Calculated properties

Calculations on AlB2-type ScB2 (P6/mmm) with r2SCAN yield a ρab (phonon-limited, 300 K) of 8.388 uOhm cm, an e-ph coupling constant of 0.317 and a mean free path of electrons at room temperature of 13.53 nm. As measured, it has a resistivity of 55 μΩ cm (293 K, approximate, read from a figure).
Calculations on Ti4RuAlN2 (P-6m2) with PBEsol yield an enthalpy of formation of -1.23 eV atom⁻¹.
Calculations on VAgGa2 (P4/mmm) with PBEsol yield a volume per atom of 14.8 A^3/atom.
Calculations on Cu3BiS2Te2 (Cmm2) with MS-PBEl yield a N(E) within ~0.2 eV of EF of 0.401 states/eV per atom.
With PET-OMAD-S (machine-learned potential), we obtain for ZrTi2Al4 (I4/mmm) a Voigt–Reuss–Hill shear modulus of 63.54 GPa, a modulus of elasticity (Hill average) of 157.5 GPa, an elastic modulus C11 of 185.5 GPa, an elastic modulus C12 of 81.88 GPa, an elastic modulus C13 of 63.39 GPa and an elastic modulus C33 of 135.3 GPa.
With PBEsol, we obtain for TeO2 (C2) (at a pressure of 3 GPa) (remark: without LO-TO splitting) a maximum zone-center phonon frequency (no LO-TO splitting) of 706 1/cm. In experiments on TeO2 (P43212) at ambient pressure, the highest zone-centre phonon is 786 cm⁻¹ (single crystal, 85 K, Raman scattering).
Calculations on TaVAu10 (Imm2) with HSE06 (remark: not the ground state; doubtful) yield a volume per atom of 17.4 A^3/atom.
With r2SCAN, we obtain for SrScCuTe3 (Cmcm) an enthalpy of formation of -1.31 eV atom⁻¹.
Calculations on La6CuNi3 (Amm2) with r2SCAN yield a mass per unit volume of 6.786 g/cc, an average nearest-neighbor distance of 2.966 Å, a cell parameter a of 5.043 Å, a unit-cell parameter b of 5.087 Å, a unit cell dimension c of 20.47 Å and a mean separation ⟨d⟩ between copper and its 8 closest neighbors of 3.089 Å.
With PBEsol, we obtain for BaIn3Sb (I4mm) a N(E) within ~0.4 eV of EF of 0.465 states/eV per atom and a highest zone-center phonon frequency of the computed cell of 152.2 1/cm.
Calculations on cubic TiS2 (Fd-3m) with LDA yield a lowest Γ-point phonon frequency excluding acoustic modes (imaginary reported as negative) of 103.1 1/cm.
With r²SCAN+rVV10, we obtain for FrOsF6 (R-3m) (remark: doubtful) an electron effective mass of 5.10 m0.
Calculations on Ba2CuS3 (Immm) with PBEsol yield a bulk modulus of 52 GPa.
With HSE06, we obtain for MgZn2SSe2 (P3m1) a calculated minimum direct band gap of 1.506 eV.
Calculations on SrPd2In (R-3m) with WC yield a N(E) within ~0.2 eV of EF of 0.497 states/eV per atom and an average Fermi velocity of 6.752 10⁵ m/s.
Calculations on Mg2HfZn6 (P6/mmm) with r2SCAN yield a volume per atom of 16.4 A^3/atom.